{"compound": "lead thulium protactinium sulfide Pb₂TmPaS₆", "space_group": "R3, rhombohedral", "method": "r2SCAN+rVV10", "electron DOS effective mass [m_0]": 28, "Nc at 300 K [cm^-3]": 3.7e+21, "splitting between the lowest and second-lowest conduction bands [eV]": 0.12, "hole effective mass [m_0]": 2.5, "mdh* [m_0]": 5.2, "effective density of states at the valence band edge at 300 K [cm^-3]": 3e+20}
{"compound": "zirconium nickel phosphide ZrNiP", "space_group": "P6₃/mmc, hexagonal", "method": "r²SCAN", "rigidity modulus [GPa]": 104, "modulus of elasticity in tension [GPa]": 262, "transverse contraction ratio": 0.26, "density ρ [g/cm³]": 6.80, "bulk modulus [GPa]": 181, "universal anisotropy index A^U": 0.11}
{"compound": "BaCuZn", "space_group": "P-6m2", "method": "r²SCAN", "number of 5p electrons per barium atom in filled states": 6.0, "band center ε_5p − EF of occupied Ba states [eV]": -13.93, "number of 3d electrons per copper atom in filled states": 9.9, "band center ε_3d − EF of occupied Cu states [eV]": -2.91, "number of 3d electrons per zinc atom in filled states": 10, "band center ε_3d − EF of occupied Zn states [eV]": -7.45}
{"compound": "La3Sb2P", "space_group": "Fddd", "method": "r2SCAN+rVV10", "DOS at EF with SOC [per eV per atom]": 0.09}
{"compound": "thallium bismuth indium bromide TlBiIn₂Br₆", "space_group": "P2₁/c, monoclinic", "method": "r2SCAN+rVV10", "calculated SOC-corrected minimum direct gap [eV]": 1.58}
{"compound": "AlCeK₂O₁₂Si₄", "space_group": "C2/c, monoclinic", "method": "r2SCAN+U", "magnetization M [Bohr magnetons per atom]": 0.05}
{"compound": "FLaMo₂O₇", "space_group": "P2/c, monoclinic", "method": "r2SCAN shifted to the HSE06 gap", "photon energy at which the direct absorption coefficient reaches 1 μm⁻¹ [eV]": 4.79, "calculated absorption threshold measured from the band-gap energy [eV]": 0.17, "photon energy at which the direct absorption coefficient reaches 10 μm⁻¹ [eV]": 4.95, "optical absorption coefficient for vertical transitions at a wavelength of 589 nm [per μm]": 0.00, "ideal solar cell efficiency for a 0.5 μm thick absorber with direct absorption only [%]": 0.0}
{"compound": "K₂Mn₂C₁₂O₁₂·2H₂O", "space_group": "P2₁/c, monoclinic", "method": "r2SCAN+rVV10", "largest sphere-integrated spin magnetic moment [μB]": 4.11, "energy difference E_non-AM − EAM between the most stable non-altermagnetic and altermagnetic orders [meV per magnetic atom]": -2.1}
{"compound": "barium tungsten oxide BaWO₄", "space_group": "Cmcm, orthorhombic", "method": "r²SCAN", "W–O nearest-neighbor distance [Å]": 1.80, "Ba–O nearest-neighbor distance [Å]": 2.66}
{"compound": "GeO₈PaV₂", "space_group": "Cmm2, orthorhombic", "method": "r2SCAN+U", "ΘCW [K]": -165}
{"compound": "lanthanum rhodium antimonide LaRh₆Sb₄", "space_group": "P-6m2, hexagonal", "method": "r²SCAN", "plasma energy ħω_p [eV]": 2.56, "RMS Fermi velocity [×10⁵ m/s]": 3.05, "product of electrical resistivity ρ and carrier mean free path λ [×10⁻¹⁶ Ω m²]": 25.0, "minimum plasma frequency [eV]": 2.38, "maximum plasma energy ħω_p [eV]": 2.87, "ρλ along the most favorable axis [×10⁻¹⁶ Ω m²]": 20.5}
{"compound": "BaPd₂Al intermetallic", "space_group": "Pmmn, orthorhombic", "method": "r²SCAN", "C11 [GPa]": 112, "C12 [GPa]": 34.3, "C13 [GPa]": 35.6, "C22 [GPa]": 89.9, "C23 [GPa]": 42.9, "C33 [GPa]": 72.5}
{"compound": "gamma′-AlNi₃", "expt.": "C11 = 224.3 GPa (cubic, single crystal), C12 = 148.6 GPa (cubic L12, single crystal), C44 = 120 GPa (γ')", "method": "r²SCAN", "C11 [GPa]": 276, "C12 [GPa]": 166, "C44 [GPa]": 154}
{"compound": "potassium sodium copper bromide K₂NaCu₂Br₆", "space_group": "C2/m, monoclinic", "method": "r2SCAN+U+rVV10", "number of 3p electrons per potassium atom in filled states": 6.0, "band center ε_3p − EF of occupied K states [eV]": -12.87, "number of 3d electrons per copper atom in filled states": 9.7, "band center ε_3d − EF of occupied Cu states [eV]": -2.68, "number of 4p electrons per bromine atom in filled states": 5.6, "band center ε_4p − EF of occupied Br states [eV]": -2.15}
{"compound": "barium indium fluoride BaInF₅", "space_group": "Immm, orthorhombic", "method": "r²SCAN", "In–F nearest-neighbor distance [Å]": 2.03, "Ba–F nearest-neighbor distance [Å]": 2.53}
{"compound": "Cr2N", "space_group": "I41/amd", "method": "r²SCAN", "colour parameter L*": 73, "CIELAB a* (+ red, − green)": -4, "CIELAB b*": 3, "CIELAB chroma C*": 5}
{"compound": "Sr5Ga2Al3Sn", "space_group": "P-6m2", "system": "119Sn Mössbauer spectrum", "method": "r²SCAN", "Sn isomer shift relative to CaSnO₃ or SnO₂ [mm/s]": 1.89, "Sn quadrupole splitting [mm/s]": -0.03}
{"compound": "C₈H₁₀Cl₂O₄Pb₂", "space_group": "P2₁/c, monoclinic", "method": "r2SCAN + SOC", "magnitude of the valence-band spin splitting [meV]": 0.00, "VB spin-splitting coefficient α [eV Å]": 0.00, "energy separation of the spin-split conduction bands [meV]": 0.00, "spin-splitting parameter α of the conduction band [eV Å]": 0.00}
{"compound": "La₃Mg₇Al₄ intermetallic", "space_group": "C2/m, monoclinic", "method": "r²SCAN", "450 nm reflectance [%]": 61, "550 nm reflectance [%]": 60, "633 nm reflectance [%]": 60, "650 nm reflectance [%]": 61}
{"compound": "Sc8FeSn2", "space_group": "Immm", "method": "r²SCAN", "Sc–Fe nearest-neighbor distance [Å]": 2.48, "Sc–Sn nearest-neighbor distance [Å]": 3.12}
{"compound": "FO₄SrTc", "space_group": "C2/m, monoclinic", "method": "r²SCAN", "hole effective mass along the c axis [m_0]": 38}
{"compound": "scandium rhodium gallium boride Sc₂Rh₅GaB₂", "space_group": "P4/mbm, tetragonal", "method": "r²SCAN", "unscreened Drude plasma energy [eV]": 2.57, "lowest of the three principal unscreened plasma energies [eV]": 2.11, "lowest plasmon energy [eV]": 13.64, "solar absorptance of an opaque sample [%]": 48, "visible light transmittance of a 10 nm film [%]": 24, "hyperbolic spectral bandwidth Δ(ħω) [eV]": 0.00}
{"compound": "CsRb₂Au₃ intermetallic", "space_group": "P4/mmm, tetragonal", "method": "HSE06", "calculated minimum vertical gap between the valence and conduction bands [eV]": 1.74, "calculated band gap in the presence of spin-orbit coupling [eV]": 0.55, "calculated SOC-corrected minimum direct gap [eV]": 1.34}
{"compound": "La₂In₂Sn intermetallic", "space_group": "C2/m, monoclinic", "method": "r²SCAN", "E_f [eV/atom]": -0.70}
{"compound": "lanthanum nickel antimonide La₄Ni₃Sb₈", "space_group": "I-42m, tetragonal", "method": "r2SCAN+rVV10", "D(EF) [per eV per atom]": 0.52}
{"compound": "LaNO₂Sc₂", "space_group": "P-3m1, trigonal", "method": "r²SCAN", "ε2 at 0.5 eV excluding the intraband (Drude) term": 30, "ε2 at 0.75 eV excluding the intraband (Drude) term": 40, "ε2 at 1 eV excluding the intraband (Drude) term": 37, "ε2 at 1.25 eV excluding the intraband (Drude) term": 24, "ε2 at 1.5 eV excluding the intraband (Drude) term": 11, "ε2 at 2 eV excluding the intraband (Drude) term": 3.9}
{"compound": "AsCaCl₆Tl", "space_group": "P312, trigonal", "method": "r2SCAN+rVV10 shifted to the HSE06 gap", "long-wavelength refractive index": 1.98, "ε_inf": 3.94, "refractive index at a wavelength of 589 nm": 2.07, "long-wavelength Δn": 0.006, "double refraction for 589 nm light": 0.009, "V-number": 15}
{"compound": "MnFeNiSn", "space_group": "F-43m", "method": "r²SCAN", "magnitude of the spin contribution to the manganese magnetic moment in the presence of SOC [μB]": 3.54, "magnitude of the spin contribution to the nickel magnetic moment in the presence of SOC [μB]": 0.43, "total spin magnetization with SOC [μB per formula unit]": 4.63}
{"compound": "rubidium silver iodide RbAgI₂", "space_group": "Cmcm, orthorhombic", "method": "r2SCAN+rVV10", "valence-band separation Ev1 − Ev2 [eV]": 0.16}
{"compound": "C₄H₄O₄", "space_group": "Pc, monoclinic", "method": "r2SCAN + SOC", "magnitude of the valence-band spin splitting [meV]": 0.00, "energy separation of the spin-split conduction bands [meV]": 0.00}
{"compound": "NaO2", "space_group": "Pnnm", "method": "r²SCAN", "number of 2p electrons per oxygen atom in filled states": 4.3, "oxygen 2p band centre (filled states only, valence band top at zero) [eV]": -4.44}
{"compound": "platinum hafnium oxide Pt₂HfO₆", "space_group": "P-31m, trigonal", "method": "r²SCAN", "B0 [GPa]": 230}